Calculated properties

Sc2PI3 [P4/mmm, no. 123] by DFT (PBE) → volume per atom 30 Å3/atom
NaPF4 [R-3m, no. 166] by DFT (PBE) → volume per atom 12 Å3/atom
ordered W0.5Mo0.5S2 [Pmma, no. 51], pressurized to 1 GPa by GFN1-xTB (tight binding) → volume per atom 17 Å3/atom
ordered Sc0.5Al0.5N [P4/mmm, no. 123], biaxial ε∥ = -1%, (110) plane by PET-OMat-S (machine-learned potential) → volume per atom 10 Å3/atom
Bi2WO6 [Cmce] by DFT (PBEsol) → volume per atom 13 Å3/atom [measured: Bi2WO6 (Pca21): volume 13.55 Å³/atom (diffraction)]
B4P2AsSb [Pmm2, no. 25], uniaxial strain ∥ [001]: +1% by GFN1-xTB (tight binding) → volume per atom 13 Å3/atom
CaAl2HfO6 [R32, no. 155], pressurized to 2.5 GPa by CHGNet 0.3.0+D3(BJ) (machine-learned potential) → volume per atom 10 Å3/atom
MoNbN2 [P3m1, no. 156], pressurized to 10 GPa by r2SCAN meta-GGA → volume per atom 12 Å3/atom
InAlO3 [R-3c] by PBE+D3(BJ) → volume per atom 10 Å3/atom
RuBiFe2O6 [R3, no. 146] by PET-OMat-S (machine-learned potential) → volume per atom 12 Å3/atom
AuAg9InSb [Pm, no. 6] by MACE-MPA-0 (machine-learned potential) → volume per atom 19 Å3/atom
Pb3HfZr2S9 [P3m1] by r2SCAN meta-GGA → volume per atom 26 Å3/atom